Within r²SCAN, tetragonal SrHfO<sub>3</sub> (under uniaxial strain of -1.5% in the [110] direction) is found to have a volume of 13 Å³/atom.
MnAl<sub>2</sub>Ge in Cmcm (in the ferromagnetic phase) was studied in GGA-PBEsol, where its enthalpy of formation equals -0.2 eV atom⁻¹.
V<sub>2</sub>CrMn in P4/mmm was studied in PET-OMat-S (machine-learned potential), where its Hill-averaged shear modulus G<sub>H</sub> equals 86.68 GPa, its modulus of elasticity (Hill average) equals 229.9 GPa, its elastic stiffness constant C<sub>11</sub> equals 328.9 GPa, its elastic stiffness constant C<sub>12</sub> equals 202.0 GPa, its elastic stiffness constant C<sub>13</sub> equals 131.4 GPa and its elastic stiffness constant C<sub>33</sub> equals 400.4 GPa.
CaPdSb in P6<sub>3</sub>/mmc was studied in MS1 (remark: doubtful: it includes the strain energy of another functional's geometry), where its enthalpy of formation equals -0.9 eV atom⁻¹.
Within HSE06, SrZn3Ga in I4mm (remark: doubtful: it includes the strain energy of another functional's geometry) is found to have an enthalpy of formation of -0.3 eV atom⁻¹.
A sheet of SnGeBi4Se8 (+4% biaxial strain in its plane) was studied in r2SCAN+D3(BJ) (remark: doubtful), where its work function φ equals 5.9 eV.
ReMoVSe<sub>5</sub>Te in Cm (+5.4% shear deformation between [010] and [100]) was studied in PET-OMat-S+D3(BJ) (machine-learned potential), where its strain energy equals 5.359 meV per atom and its shear stress equals 1.548 GPa.
Within r²SCAN, Ca<sub>4</sub>Mg<sub>4</sub>Si<sub>3</sub>Ge in I4mm (+1.5% isotropic strain within the (001) plane) is found to have a volume of 24 Å³/atom.
Within GGA-PBEsol, Ca<sub>4</sub>SbBr<sub>5</sub> in C2/m (under uniaxial strain of +3% in the [010] direction) is found to have an effective mass of electrons of 0.47 m0.
Within GGA-PBEsol, Rh7Ag in Fm-3m is found to have a lowest optical phonon frequency at Γ (imaginary shown as negative) of 96.93 1/cm.
Sn<sub>4</sub>Se<sub>3</sub>Te in Cmmm (+1.2% isotropic strain within the (010) plane) was studied in r²SCAN, where its first-shell Se bond distance (max.) equals 3.091 Å and its ε<sub>⊥</sub> (normal to the (010) plane) equals -0.130 %.
Within GGA-PBEsol, PbHg3SSe3 in P3m1 (-1.5% biaxial strain in the (0001) plane) is found to have a strain energy of 3.130 meV per atom and a mean in-plane stress σ<sub>∥</sub> (positive = tensile) of -1.089 GPa.
Ti<sub>2</sub>TaSiGe<sub>5</sub> in C2 was studied in HSE06, where its theoretical bandgap energy equals 0.0 eV.
CsMg<sub>2</sub>Cu<sub>2</sub>As<sub>3</sub> in Pmmm (under 1.5 GPa pressure) was studied in HSE06, where its theoretical bandgap energy equals 0.0 eV.
Ag<sub>4</sub>Zn<sub>2</sub>TiGeSe<sub>8</sub> in C2 was studied in mBJ, where its theoretical bandgap energy equals 1.6 eV.
HgCd<sub>4</sub>S<sub>3</sub>Se<sub>2</sub> in Imm2 was studied in GGA-PBEsol, where its volume equals 26 Å³/atom.
Within MS0, In<sub>4</sub>AlN<sub>5</sub> in Cm is found to have a theoretical bandgap energy of 0.3 eV.
Sc<sub>2</sub>Pd<sub>2</sub>Pb in P4/mbm (-3% isotropic strain within the (110) plane) was studied in r²SCAN, where its ε<sub>⊥</sub> (normal to the (110) plane) equals 3.182 %.
anatase TiO2 in I41/amd (-3% biaxial strain in the (001) plane) was studied in GFN1-xTB (tight binding), where its volume equals 10 Å³/atom. Experimentally, unstrained TiO2 (I41/amd) has a volume of 11.36 Å³/atom (diffraction).
Ti<sub>2</sub>VAu in Ama2 was studied in HSE06, where its theoretical bandgap energy equals 0.0 eV.
Within HISS, Cu2SnTe3 in Imm2 (+1.5% biaxial strain in the (010) plane, other dimensions held) (remark: doubtful) is found to have a theoretical bandgap energy of 0.5 eV.
SiSb<sub>4</sub>Te<sub>7</sub> in P-3m1 ((0001) in-plane biaxial strain of +2.4%, no out-of-plane cell relaxation) was studied in r2SCAN+rVV10, where its mean nearest-neighbor separation equals 3.026 Å, its d<sub>min</sub>(Te–first shell) equals 2.973 Å and its first-shell Te bond distance (max.) equals 3.213 Å.
Ga4NP2Sb in P3m1 was studied in mBEEF, where its volume equals 20 Å³/atom.
GeSi<sub>2</sub>O<sub>6</sub> in C222 (-0.8% isotropic strain within the (001) plane) was studied in GGA-PBEsol, where its theoretical direct band gap equals 4.448 eV.
Within vdW-DF, K5H4Br in R-3m is found to have a theoretical direct band gap of 3.804 eV.
Within PET-OMat-S (machine-learned potential), PtPdGe2 in Pmn21 (+0.75% biaxial strain in the (001) plane) is found to have a strain energy of 1.076 meV per atom and a mean in-plane stress σ<sub>∥</sub> (positive = tensile) of 1.362 GPa.
HfRuBr<sub>6</sub> in P-31m was studied in LDA, where its elastic stiffness constant C<sub>33</sub> equals 70.39 GPa, its elastic stiffness constant C<sub>44</sub> equals 8.78 GPa and its VRH Poisson's ratio equals 0.264.
Within PET-OMAD-S+D3(BJ) (machine-learned potential), AuCd2InSe4 in I-42m is found to have an enthalpy of formation of -0.3 eV atom⁻¹.
Within MACE-MPA-0 (machine-learned potential), Ga<sub>2</sub>In<sub>4</sub>AsSb<sub>5</sub> in Pmm2 (remark: without LO-TO splitting) is found to have a highest optical phonon frequency at Γ of 215 1/cm.
TiV2NiSi2 in R-3m (-1.5% biaxial strain in the (0001) plane) was studied in PET-OMat-S (machine-learned potential), where its volume equals 15 Å³/atom.
Fe5Co2Ni in P42/mmc was studied in r²SCAN, where its magnetic moment per atom equals 2.3 μB per atom.
Within GGA-PBEsol, ScNbO<sub>4</sub> in P-4m2 (lattice fixed to that of YNbO<sub>4</sub>) (remark: doubtful) is found to have an orientationally averaged effective hole mass (harmonic average) of 1.722 m0.